First-principles data

r²SCAN gives NaAuS [Cmcm] a mass density of 6.010 g/cc, a mean distance to the closest neighbouring atom of 2.482 angstrom, an a-axis lattice constant of 5.520 angstrom, a unit-cell edge length b of 6.933 angstrom, a unit-cell edge length c of 7.278 angstrom and a mean bond length between the Na site and its 13 nearest neighbours of 3.403 angstrom.
In experiments on TiGe (orthorhombic, Pmm2), the density is 5.86 g/cm³. r²SCAN gives TiGe [Pnma] a mass density of 6.275 g/cc, a mean distance to the closest neighbouring atom of 2.569 angstrom, an a-axis lattice constant of 6.688 angstrom, a unit-cell edge length b of 3.736 angstrom, a unit-cell edge length c of 5.105 angstrom and a mean bond length between the Ge site and its 9 nearest neighbours of 2.657 angstrom.
r²SCAN predicts that ordered HgS0.25Se0.5Te0.25 [No. 10] has a mass density of 9.618 g/cc, a mean distance to the closest neighbouring atom of 2.863 angstrom, an a-axis lattice constant of 7.069 angstrom, a unit-cell edge length b of 4.084 angstrom, a unit-cell edge length c of 7.096 angstrom and an angle between the a and c axes of the conventional cell of 109.3 deg.
r²SCAN gives ordered HgS0.25Se0.75 [No. 156] a mass density of 7.753 g/cc, an a-axis lattice constant of 4.325 angstrom and a mean bond length between the Hg site and its 4 nearest neighbours of 2.652 angstrom.
r²SCAN predicts that ordered MgS0.5Te0.5 [No. 156] has a mass density of 3.117 g/cc, a mean distance to the closest neighbouring atom of 2.537 angstrom, an a-axis lattice constant of 4.286 angstrom, a unit-cell edge length c of 6.974 angstrom and a closest interatomic contact involving magnesium of 2.441 angstrom.
r²SCAN gives GaNi2Mg [No. 123] a mass density of 6.978 g/cc, a mean distance to the closest neighbouring atom of 2.550 angstrom, an a-axis lattice constant of 3.949 angstrom and a mean bond length between the Ni site and its 12 nearest neighbours of 2.631 angstrom.
r²SCAN predicts that ordered BeZnTe1.5S0.5 [No. 8] has a mass density of 5.058 g/cc, a mean distance to the closest neighbouring atom of 2.363 angstrom, an a-axis lattice constant of 13.25 angstrom, a unit-cell edge length b of 4.025 angstrom, a unit-cell edge length c of 7.050 angstrom and an angle between the a and c axes of the conventional cell of 100.2 deg.
HSE gives AgRbSe [No. 129] a mass density of 5.268 g/cc, a mean distance to the closest neighbouring atom of 3.033 angstrom, an a-axis lattice constant of 4.654 angstrom, a unit-cell edge length c of 7.926 angstrom and a mean bond length between the Rb site and its 9 nearest neighbours of 3.525 angstrom.
r²SCAN gives SnPb2MgSe2S2 [No. 10] a mass density of 6.372 g/cc, a mean distance to the closest neighbouring atom of 2.854 angstrom, an a-axis lattice constant of 7.154 angstrom, a unit-cell edge length b of 4.156 angstrom, a unit-cell edge length c of 7.211 angstrom and an angle between the a and c axes of the conventional cell of 108.6 deg.
r²SCAN predicts that ordered Mg0.75Zn0.25S0.5Te0.5 [No. 25] has a mass density of 3.556 g/cc, a mean distance to the closest neighbouring atom of 2.554 angstrom, an a-axis lattice constant of 4.229 angstrom, a unit-cell edge length b of 4.280 angstrom, a unit-cell edge length c of 11.80 angstrom and a mean bond length between the Mg site and its 4 nearest neighbours of 2.618 angstrom.
HSE gives Zn2PbTe3 [No. 44] a mass density of 5.816 g/cc, a mean distance to the closest neighbouring atom of 2.736 angstrom, an a-axis lattice constant of 4.432 angstrom, a unit-cell edge length b of 14.13 angstrom, a unit-cell edge length c of 6.571 angstrom and a mean bond length between the Pb site and its 4 nearest neighbours of 3.150 angstrom.
r²SCAN gives CdPd7 [No. 225] (uniaxial strain ∥ [110]: +1.2%) a mass density of 11.55 g/cc, a mean distance to the closest neighbouring atom of 2.786 angstrom, a shortest center-to-vertex distance in the Pd coordination polyhedron of 2.786 angstrom, a distance from Pd to its farthest first-shell neighbor of 2.823 angstrom and a strain averaged over the two transverse directions of -0.446 %.
HSE predicts that K3Cs3TeS2Se3 [No. 146] has a mass density of 3.192 g/cc, a mean distance to the closest neighbouring atom of 2.905 angstrom, an a-axis lattice constant of 9.322 angstrom, a unit-cell edge length c of 19.59 angstrom and an average distance d_avg from Cs to the 12 nearest atoms of 4.128 angstrom.
r²SCAN gives Zn4S3Se [R3m] a mass density of 4.458 g/cc, a mean distance to the closest neighbouring atom of 2.345 angstrom, an a-axis lattice constant of 3.859 angstrom, a unit-cell edge length c of 37.84 angstrom and a mean bond length between the Zn site and its 4 nearest neighbours of 2.364 angstrom.
r²SCAN predicts that Cu5IrTi2 [No. 21] has a mass density of 9.679 g/cc, a mean distance to the closest neighbouring atom of 2.579 angstrom, an a-axis lattice constant of 5.256 angstrom, a unit-cell edge length b of 7.434 angstrom, a unit-cell edge length c of 5.319 angstrom and a mean bond length between the Cu site and its 12 nearest neighbours of 2.639 angstrom.
r²SCAN gives LiTaF6 (lithium hexafluorotantalate) [No. 12] a mass density of 4.453 g/cc, a mean distance to the closest neighbouring atom of 1.918 angstrom, an a-axis lattice constant of 9.298 angstrom, a unit-cell edge length b of 5.530 angstrom, a unit-cell edge length c of 5.356 angstrom and an angle between the a and c axes of the conventional cell of 125.2 deg.
In experiments on unstrained BaO (halite, Fm-3m), the density is 6.09 g/cm³ (calculated from molar volume). HSE gives rock-salt BaO [Fm-3m] (-0.5% biaxial strain in the (110) plane) a mass density of 6.052 g/cc, a mean distance to the closest neighbouring atom of 2.751 angstrom, a shortest center-to-vertex distance in the O coordination polyhedron of 2.751 angstrom, a distance from O to its farthest first-shell neighbor of 2.766 angstrom and a relative change in the (110) interplanar spacing of 0.580 %.
GGA-PBEsol predicts that Li2RbAs [No. 166] has a mass density of 2.905 g/cc, a mean distance to the closest neighbouring atom of 2.744 angstrom, an a-axis lattice constant of 4.440 angstrom, a unit-cell edge length c of 17.50 angstrom and a mean bond length between the As site and its 6 nearest neighbours of 2.582 angstrom.
GGA-PBEsol gives ScZn2 [P6/mmm] a mass density of 5.836 g/cc, a mean distance to the closest neighbouring atom of 2.630 angstrom, an a-axis lattice constant of 4.294 angstrom, a unit-cell edge length c of 3.131 angstrom and a mean bond length between the Sc site and its 16 nearest neighbours of 3.127 angstrom.
When CdP2 (α, Pna21) is measured, the density is 4.19 g/cm³ (single crystal, directly measured density). GGA-PBEsol predicts that CdP2 (cadmium diphosphide) [No. 194] has a mass density of 4.701 g/cc, a mean distance to the closest neighbouring atom of 2.547 angstrom, an a-axis lattice constant of 3.176 angstrom, a unit-cell edge length c of 14.10 angstrom and a mean bond length between the Cd site and its 12 nearest neighbours of 3.299 angstrom.
GGA-PBEsol predicts that Lu2CS [P63/mmc] has a mass density of 9.653 g/cc, a mean distance to the closest neighbouring atom of 2.500 angstrom, an a-axis lattice constant of 3.558 angstrom, a unit-cell edge length c of 12.37 angstrom and a mean bond length between the Lu site and its 3 nearest neighbours of 2.421 angstrom.
GGA-PBEsol gives InSnSeS [No. 160] a mass density of 5.907 g/cc, a mean distance to the closest neighbouring atom of 2.876 angstrom, an a-axis lattice constant of 3.930 angstrom, a unit-cell edge length c of 21.72 angstrom and a mean bond length between the Sn site and its 6 nearest neighbours of 2.867 angstrom.
r²SCAN predicts that GaScY [No. 129] has a mass density of 4.680 g/cc, a mean distance to the closest neighbouring atom of 2.981 angstrom, an a-axis lattice constant of 4.279 angstrom, a unit-cell edge length c of 7.888 angstrom and a mean bond length between the Ga site and its 9 nearest neighbours of 3.036 angstrom.
r²SCAN predicts that ZnLiRbS2 [No. 119] has a mass density of 3.415 g/cc, a mean distance to the closest neighbouring atom of 2.613 angstrom, an a-axis lattice constant of 3.986 angstrom, a unit-cell edge length c of 13.59 angstrom and a mean bond length between the S site and its 4 nearest neighbours of 2.391 angstrom.
GGA-PBEsol gives Al2Cr7 [No. 164] a mass density of 6.544 g/cc, a mean distance to the closest neighbouring atom of 2.343 angstrom, an a-axis lattice constant of 4.080 angstrom, a unit-cell edge length c of 7.358 angstrom and a mean distance between the Cr site and its first-shell neighbors of 2.540 angstrom.
In experiments on VRbCl3 (P63/mmc), a = 7.051, c = 5.985 Å (diffraction). HSE gives VRbCl3 [No. 194] (remark: not the ground state) a mass density of 2.934 g/cc, a mean distance to the closest neighbouring atom of 2.709 angstrom, an a-axis lattice constant of 7.135 angstrom, a unit-cell edge length c of 6.233 angstrom and a mean bond length between the Rb site and its 12 nearest neighbours of 3.684 angstrom.
r²SCAN predicts that Mg2ZnC3N6 [C2/m] has a mass density of 3.008 g/cc, a mean distance to the closest neighbouring atom of 1.465 angstrom, an a-axis lattice constant of 5.636 angstrom, a unit-cell edge length b of 9.760 angstrom, a unit-cell edge length c of 5.059 angstrom and an angle between the a and c axes of the conventional cell of 111.8 deg.
HSE06+D3 predicts that SrCaCdI6 [P312] has a mass density of 4.352 g/cc, a mean distance to the closest neighbouring atom of 3.072 angstrom, an a-axis lattice constant of 7.835 angstrom, a unit-cell edge length c of 7.188 angstrom, an average distance d_avg from Ca to the 6 nearest atoms of 3.146 angstrom and an average distance d_avg from Sr to the 6 nearest atoms of 3.269 angstrom.
r²SCAN gives CdZn2O3 [No. 71] a mass density of 7.415 g/cc, a mean distance to the closest neighbouring atom of 2.123 angstrom, an a-axis lattice constant of 3.088 angstrom, a unit-cell edge length b of 4.500 angstrom, a unit-cell edge length c of 9.383 angstrom and a mean bond length between the Zn site and its 6 nearest neighbours of 2.179 angstrom.
r²SCAN gives ordered Cs0.5Rb0.5HI2 [No. 97] a mass density of 3.707 g/cc, a mean distance to the closest neighbouring atom of 2.412 angstrom, an a-axis lattice constant of 8.305 angstrom, a unit-cell edge length c of 9.456 angstrom and a mean distance between the I site and its first-shell neighbors of 1.914 angstrom.
HSE gives Mg2BaSe2S [No. 44] a mass density of 4.127 g/cc, a mean distance to the closest neighbouring atom of 2.685 angstrom, an average distance d_avg from S to the 2 nearest atoms of 2.528 angstrom and an average distance d_avg from Se to the 2 nearest atoms of 2.596 angstrom.
r²SCAN predicts that Sn9C [No. 160] has a mass density of 5.684 g/cc, a mean distance to the closest neighbouring atom of 2.652 angstrom, an a-axis lattice constant of 4.455 angstrom, a unit-cell edge length c of 55.10 angstrom and a mean distance between the Sn site and its first-shell neighbors of 2.765 angstrom.